DFT results

hexagonal La2O3 in P-3m1
functional: vdW-DF2
volume: 17.6 Å^3/atom
measured: La2O3 (Ia-3): volume 18.62 Å³/atom (diffraction)

L12 TaRh3, ε = -3.6% along [110], all other strain components zero
functional: LDA
electronic DOS in a window of about ±0.2 eV centered on the Fermi energy: 0.490 states/eV per atom
mean magnitude of the group velocity on the Fermi surface: 5.684 10⁵ m/s
strain energy Es: 35.95 meV atom⁻¹
σ (uniaxial, tension positive): -24.46 GPa